compound, symmetry, case, functional, volume [Å³/atom], experimental value
WGeSi₂O₈, P3, -, r2SCAN, 17.9, -
Zn2AsBr, P2, -, PBE+D3(BJ), 22.7, -
ordered CdMnSe₀.₅Te₁.₅, Cm, +4.5% isotropic strain within the (001) plane, PBEsol, 31.3, -
Nb2GaC MAX phase, P63/mmc, -, r2SCAN, 14.4, -
RuCo, P3m1, -, MACE-MPA-0 (machine-learned potential), 12.6, -
Hf2Nb, P-3m1, at 1 GPa, PBE, 21.1, -
rock-salt zirconium nitride, Fm-3m, +1.5% isotropic strain within the (001) plane, PBEsol, 12.1, unstrained ZrN (Fm-3m): volume 11.99 Å³/atom (diffraction)
ordered Na₀.₅Li₀.₅TiO₂, C2/m, +1% isotropic strain within the (001) plane, MACE-MPA-0 (machine-learned potential), 10.4, -
TiWGe₂Si₂, C2, -, PET-OMat-S (machine-learned potential), 14.8, -
VNbO₄, Cmmm, -, MACE-MPA-0 (machine-learned potential), 11.6, -
aluminum antimonide, F-43m, +1.6% isotropic strain within the (001) plane, PBEsol, 29.7, unstrained AlSb (F-43m): volume 28.86 Å³/atom (diffraction)
Mg₂InVO₆, Cc, +1% isotropic strain within the (001) plane, r2SCAN, 12.0, -
Cd₂ZnTe₃, Cm, -, Stillinger-Weber (force field), 32.0, -
Ta₅MoC₆, C2/m, at 20 GPa, PBEsol, 10.3, -
ordered AlP₀.₇₅As₀.₂₅, P-4m2, +1.5% isotropic strain within the (001) plane, GFN1-xTB (tight binding), 21.7, -
MnVN2, R-3m, -2% uniaxial strain along [11-20], PBE, 8.6, -